DFT results

TiNiCu in I4mm (+2% uniaxial strain along [110]) was studied in r2SCAN meta-GGA, where its density of states within about 0.2 eV of the Fermi level equals 0.405 states/eV per atom and its mean Fermi velocity equals 3.998 10⁵ m/s.
AgAuCuBi in No. 156 (in the unit cell of AgAuCuSn) was studied in DFT (PBEsol), where its density of states within about 0.2 eV of the Fermi level equals 0.317 states/eV per atom.
WSe3 in Pm-3m was studied in DFT (PBEsol), where its density of states within about 0.2 eV of the Fermi level equals 0.683 states/eV per atom, its mean Fermi velocity equals 5.987 10⁵ m/s, its shear modulus (Hill average) equals 31.72 GPa, its Young's modulus (Hill average) equals 84.57 GPa, its elastic constant C11 equals 190.2 GPa and its elastic constant C12 equals 31.64 GPa.
Within DFT-LDA, ScAl2BN4 in No. 156 (in the unit cell of GaAl2BN4) (remark: doubtful) is found to have a density of states within about 0.2 eV of the Fermi level of 0.076 states/eV per atom.
LiAg in Pm-3m (on the lattice of MgAg) was studied in DFT (PBEsol), where its density of states within about 0.2 eV of the Fermi level equals 0.296 states/eV per atom, its elastic constant C11 equals 19.92 GPa, its elastic constant C12 equals 20.95 GPa and its elastic constant C44 equals 24.01 GPa.
NbSTe in P-6m2 (+2.4% shear strain between [1-100] and [0001]) was studied in r2SCAN+D3(BJ), where its density of states within about 0.2 eV of the Fermi level equals 1.095 states/eV per atom, its energy relative to the unstrained cell equals 0.345 meV/atom and its shear stress equals 0.214 GPa.
FeCoPd in I4mm was studied in DFT (PBEsol) (remark: doubtful), where its density of states within about 0.2 eV of the Fermi level equals 0.868 states/eV per atom.
Within DFT (PBEsol), PtAgCuNi in No. 47 (remark: doubtful: the average over energy may be far from the value at the Fermi level itself, and can even change the other way) is found to have a density of states within about 0.2 eV of the Fermi level of 0.666 states/eV per atom.
Within r2SCAN meta-GGA, Nb2Ru4CuAl3 in No. 38 (-0.8% isotropic strain within the (010) plane) is found to have a density of states within about 0.2 eV of the Fermi level of 0.498 states/eV per atom, an energy relative to the unstrained cell of 2.097 meV/atom and a mean in-plane stress, positive in tension of -2.881 GPa.
Within RPBE, Ta2ZnGe in Pmmm is found to have a density of states within about 0.2 eV of the Fermi level of 0.477 states/eV per atom and a mean Fermi velocity of 5.135 10⁵ m/s.
Within r2SCAN meta-GGA, MgSnSeTe in P-6m2 is found to have a density of states within about 0.2 eV of the Fermi level of 0.518 states/eV per atom.
Mn6RuPtC2 in P4/mmm was studied in DFT (PBE) (remark: doubtful), where its density of states within about 0.2 eV of the Fermi level equals 0.647 states/eV per atom, its spin polarisation near the Fermi level equals 24.63 % and its largest spin moment on one atom equals 3.359 μB.
Within vdW-DF-cx, Sn in No. 194 (+0.8% isotropic strain within the (11-20) plane) is found to have a density of states within about 0.2 eV of the Fermi level of 0.043 states/eV per atom, an energy relative to the unstrained cell of 1.116 meV/atom and a mean in-plane stress, positive in tension of 0.598 GPa.
NiCuAl in No. 156 was studied in DFT (PBE), where its density of states within about 0.2 eV of the Fermi level equals 0.554 states/eV per atom and its mean Fermi velocity equals 4.787 10⁵ m/s.
AlSb in No. 63 (+3% [010] uniaxial strain) was studied in DFT (PBE), where its density of states within about 0.2 eV of the Fermi level equals 0.422 states/eV per atom and its uniaxial stress, positive in tension equals 0.531 GPa.
Within r2SCAN meta-GGA, AgLu2Ge2 in No. 127 (in the unit cell of AgY2Ge2) is found to have a density of states within about 0.2 eV of the Fermi level of 0.415 states/eV per atom.
NiAs-type CrTe was studied in r2SCAN meta-GGA, where its density of states within about 0.2 eV of the Fermi level equals 0.352 states/eV per atom, its spin polarisation near the Fermi level equals 98.36 % and its largest spin moment on one atom equals 3.847 μB. In the lab, CrTe (P63/mmc) shows an ordered moment of 2.45 μB (NiAs type, for Cr).
Ag2In4Sn in No. 107 (+0.8% isotropic strain within the (100) plane) was studied in r2SCAN meta-GGA, where its density of states within about 0.2 eV of the Fermi level equals 0.409 states/eV per atom.
Ge3C in No. 156 (uniaxially strained by -2.4% along [11-20], zero transverse strain) was studied in DFT (PBEsol), where its density of states within about 0.2 eV of the Fermi level equals 0.192 states/eV per atom, its energy relative to the unstrained cell equals 4.999 meV/atom and its uniaxial stress, positive in tension equals -3.530 GPa.
Within DFT-LDA, AgInSe2 in R-3m is found to have a density of states within about 0.2 eV of the Fermi level of 0.377 states/eV per atom and a mean Fermi velocity of 4.944 10⁵ m/s.
Within MS2, MnCoGa2 in P4/mmm is found to have a density of states within about 0.2 eV of the Fermi level of 0.377 states/eV per atom, a mean Fermi velocity of 4.841 10⁵ m/s, a spin polarisation near the Fermi level of -10.68 % and a largest spin moment on one atom of 2.390 μB.
CrB-type NiB was studied in DFT (PBEsol), where its density of states within about 0.2 eV of the Fermi level equals 0.282 states/eV per atom, its mean Fermi velocity equals 4.844 10⁵ m/s, its Drude plasma energy (mean over directions) equals 4.960 eV and its resistivity times mean free path, ρλ (mean over directions) equals 10.82 10⁻¹⁶ Ω m².
Within PBE+U, Zn2TiMnO6 in P4/mmm (on the lattice of Cd2TiMnO6) (remark: doubtful) is found to have a density of states within about 0.2 eV of the Fermi level of 0.238 states/eV per atom and a spin polarisation near the Fermi level of 22.61 %.
Within DFT (PBE), ordered Ta0.5Nb0.5N in No. 59 (at a pressure of 10 GPa) is found to have a density of states within about 0.2 eV of the Fermi level of 0.411 states/eV per atom.
Within DFT (PBE), ordered CrW0.5Mo0.5N2 in No. 8 (-2.4% isotropic strain within the (100) plane) is found to have a density of states within about 0.2 eV of the Fermi level of 0.668 states/eV per atom, an energy relative to the unstrained cell of 22.68 meV/atom and a mean in-plane stress, positive in tension of -16.74 GPa.
MoNi in No. 123 ((001) in-plane biaxial strain of +1.6%, no out-of-plane cell relaxation) was studied in rSCAN, where its density of states within about 0.2 eV of the Fermi level equals 0.987 states/eV per atom and its mean Fermi velocity equals 4.020 10⁵ m/s.
Co3Au3PdZn in No. 99 was studied in AM05, where its density of states within about 0.2 eV of the Fermi level equals 1.093 states/eV per atom, its spin polarisation near the Fermi level equals -74.69 % and its largest spin moment on one atom equals 1.799 μB.
TaWC2 in R-3m (+1.6% uniaxial strain along [1-100]) was studied in SCAN, where its density of states within about 0.2 eV of the Fermi level equals 0.363 states/eV per atom and its mean Fermi velocity equals 7.507 10⁵ m/s.
Within DFT (PBEsol), ThCr2Si2-type LaCo2P2 is found to have a density of states within about 0.2 eV of the Fermi level of 0.741 states/eV per atom, a spin polarisation near the Fermi level of 35.82 % and a largest spin moment on one atom of 0.391 μB. When it is measured, the ordered moment is 0.4 μB (tetragonal, for Co).
Within DFT (PBEsol), ordered CrSe0.5Te0.5 in No. 31 is found to have a density of states within about 0.2 eV of the Fermi level of 0.684 states/eV per atom and a largest spin moment on one atom of 3.253 μB.
B2NAs in No. 12 (in the unit cell of B2NP) was studied in r2SCAN+rVV10 (remark: doubtful: the cells may differ in a second way, such as a distortion that only some of them made, so their differences needn't come from the stated change), where its density of states within about 0.2 eV of the Fermi level equals 0.263 states/eV per atom.
orthorhombic CrAs was studied in DFT (PBEsol) (remark: doubtful), where its density of states within about 0.2 eV of the Fermi level equals 0.410 states/eV per atom.